| compound | symmetry | theory | mean atomic volume [Å³ per atom] | expt. |
|---|---|---|---|---|
| NaCoGeO₄ | P2/m | r2SCAN meta-GGA | 11.0 | - |
| Li₄Pt | I4/m | r2SCAN meta-GGA | 14.6 | - |
| K₃AgAl₄O₈ | P2₁ | r²SCAN+rVV10 | 13.8 | - |
| ScBr₂Cl | Immm | r²SCAN+rVV10 | 28.0 | - |
| Cu₃Sc₂GaO₆ | P6₃/mcm | r²SCAN+U | 12.2 | - |
| Fe₈Co₃Ni | P4/mmm | r2SCAN meta-GGA | 11.5 | - |
| ScTiNbB₆ | P6̄m2 | r2SCAN meta-GGA | 9.2 | - |
| Ag2AlBO4 | I-4 | B3LYP | 11.2 | - |
| Cs₂AgSbTe₄ | Fddd | r²SCAN+rVV10 | 39.5 | - |
| Mn₅TiO₁₂ | C2/m | HSE06 hybrid DFT | 9.3 | - |
| CsMg₆Al₅Te₁₄ | P1 | r2SCAN meta-GGA | 34.4 | - |
| ThAl₄C₄ | P3̄m1 | r2SCAN meta-GGA | 13.2 | - |
| V₃Co₂₀B₆ | Fm3̄m | r2SCAN meta-GGA | 9.6 | - |
| ScSbSe | P4/nmm | r2SCAN meta-GGA | 24.4 | - |
| KCuIn2O4 | P-3m1 | r²SCAN+U | 14.1 | - |
| Nb₂RhC | R3̄m | DFT (PBEsol) | 13.7 | - |
| VO | P63/mmc | HSEsol | 9.5 | VO (Fm-3m): volume 8.57 Å³/atom (diffraction) |
| DyTaN₂ | Pnma | r2SCAN meta-GGA | 12.5 | - |
| HfTa₂N | Immm | rev-vdW-DF2 | 15.4 | - |
| ordered Cd₀.₅Zn₀.₅Sb | Pca2₁ | r2SCAN meta-GGA | 26.8 | - |
| KLiTe | P6₃/mmc | HSE06+D3 | 28.3 | KLiTe (P4/nmm): volume 30.12 Å³/atom (diffraction) |
| Ba₃TiTe₅ | Imm2 | r²SCAN+rVV10 | 33.5 | - |
| BC₂As | I4̄2d | r2SCAN meta-GGA | 9.0 | - |
| SiSF₈ | R3 | r²SCAN+rVV10 | 14.2 | - |